Simulation summary

GaAs, doped with 10^18.8 cm⁻³ Be, grown at 800 °C with anion share 0.6 / HSE (33% exact exchange) defect energies in mass action / log10 of the p-type carrier density in 1/cm³: 18.80 / dopant supersaturation: -0.512 eV
OsTc4TiN2 (P-6m2, No. 187) / r²SCAN / volume per atom: 12 Å^3/atom
MAB phase AlMo2B2 / r2SCAN+rVV10 / net spin moment: 0.0 Bohr magnetons per atom
copper(I) fluoride (CuF) (P3_121, No. 152) / r²SCAN / theoretical direct gap E_g^dir: 1.70 eV
L12 PbPt3 (Pm-3m, No. 221) / r²SCAN / volume per atom: 17 Å^3/atom; vs observed: volume = 16.71 Å³/atom (diffraction)
C15 Cu2Mg, (311) surface plane / GGA-PBE / γ_surf: 1.2 J/m^2
TaNa3Br2F6 (P-3, No. 147), (01-12) surface plane / r2SCAN+rVV10 / γ_surf: 0.2 J/m^2
BiTlO2 (P2/c, No. 13) / DD-r2SCANH with spin-orbit coupling / offset of the lowest direct gap above the band gap computed with DD-r²SCANH: 0.12 eV
wurtzite aluminum antimonide (P6_3mc, No. 186) / the study of doping limits (r2SCAN, against HSE06's band edges) / p-type doping limit above the VBM: -0.73 eV / upper limit of the Fermi level under n-type doping, measured down from the CBM: -0.09 eV
AlRu2La2 (C2/c, No. 15) / r²SCAN / D_calc: 7.57 g/cm³ / cohesive energy: 5.24 eV/atom / density of states at the Fermi level: 0.391 per eV per atom
Be12Hf5La3 (R-3m, No. 166) / r²SCAN / volume per atom: 16 Å^3/atom
rhombohedral CsGeCl3 (R3m) / r2SCAN+rVV10 / D_calc: 3.37 g/cm³ / energy above the lowest-energy combination of other phases: -16 meV atom⁻¹ / cohesive energy: 3.35 eV/atom; vs observed: CsGeCl3 (hexagonal): density = 3.15 g/cm³ (298 K)
NaMoO2(PO4) (Fddd), compare: structure / LDA against the same structure / LDA energy relative to the lower-energy structure reported for its trial: 36 meV atom⁻¹
GaN: the GaN(10−10) surface with 1 Ga and 4 H added, structure 507830 / our DFT code (PBEsol) / total energy change from the initial state: -1.48 eV
OsScSi (Pnma, No. 62) / r²SCAN / net spin moment: 0.0 Bohr magnetons per atom
AcBO3 (P21/m), (110) surface / r²SCAN / ionization potential (IP): 5.7 eV
Al3Ru2Li (P4/mmm, No. 123), (001) surface plane / r2SCAN+rVV10 / γ_surf: 1.1 J/m^2
LiI·H2O (Cmcm, No. 63) / r²SCAN / ε_∞ (r2SCAN): 3.17
Rh11La4Ba2 (P-3m1, No. 164) / GGA-PBE / formation energy per atom: -0.5 eV/atom
hexagonal diiron phosphide / r²SCAN / maximum local magnetic moment: 2.46 μB / spontaneous magnetization: 1.11 T / abs(P(E_F)): 63 %; vs observed: ordered moment = 1.7 μB (single crystal, for Fe, 77 K, polarized neutron diffraction at liquid-nitrogen temperature), saturation moment per atom = 0.98 μB (hexagonal)
CuPtBa (P6_3/mmc, No. 194) / r²SCAN / D_calc: 8.90 g/cm³ / energy above the lowest-energy combination of other phases: 78 meV atom⁻¹ / cohesive energy: 4.39 eV/atom / density of states at the Fermi level: 0.39 per eV per atom
CuPdH (P4/mmm, No. 123) / r2SCAN+rVV10 / net spin moment: 0.0 Bohr magnetons per atom
WS2:Nb (N_Nb = 10^20.7 cm⁻³, T_growth = 900 °C, anion share = 0.9) / VASP (PBEsol with hybrid band edges) (remark: in holes, at the solubility limit) / log10 doping limit (cm⁻³): 20.09
Ag2PdRhBa4 (Pm, No. 6) / r²SCAN / D_calc: 6.20 g/cm³ / cohesive energy: 3.25 eV/atom / density of states at the Fermi level: 0.444 per eV per atom
iron oxyfluoride (FeOF) (Pmmn, No. 59) / r2SCAN+rVV10 / volume per atom: 11 Å^3/atom
Sb2TeS2 (Pnma, No. 62) / r2SCAN+rVV10 / D_calc: 5.23 g/cm³ / energy above the lowest-energy combination of other phases: 34 meV atom⁻¹ / cohesive energy: 3.07 eV/atom
InPtLi4 (P6/mmm, No. 191), (10-10) surface plane / r²SCAN / work function: 3.0 eV
ThSnSe3 (Pnma) / r2SCAN+rVV10 / net spin moment: 0.0 Bohr magnetons per atom
Li2CaO2 (P-3m1) / an optimally tuned hybrid (PBE-based) / offset of the lowest direct gap above the band gap, calculated with the optimally tuned hybrid: 0.21 eV / optimally tuned α_SR: 31.4 % / position variance ⟨r²⟩ − ⟨r⟩² of the tuning Wannier function: 1.04 Å²
isolated Tl atom in bulk Cu at a temperature of 245 °C / PBEsol barriers and modes in the five-frequency model / log₁₀ D_solute (cm²/s): -19.32
SnCaAs2 (I4/mcm, No. 140) / r2SCAN+rVV10 / D_calc: 5.36 g/cm³ / energy above the lowest-energy combination of other phases: 51 meV atom⁻¹ / cohesive energy: 3.63 eV/atom
BOF (Pmn21) / DD-r2SCANH / offset of the lowest direct gap above the band gap computed with DD-r²SCANH: 0.00 eV